Na4Li5(BO3)3 (C2/c): calculated and measured properties

Volume: calculated: DFT (r2SCAN) 9.96 Å³/atom | experiment: 10.00 Å³/atom (diffraction)
Density: calculated: DFT (r2SCAN) 2.41 g/cm³ | experiment: 2.37 g/cm³ (single crystal, directly measured density); 2.397 g/cm³ (single crystal, X-ray density, X-ray diffraction)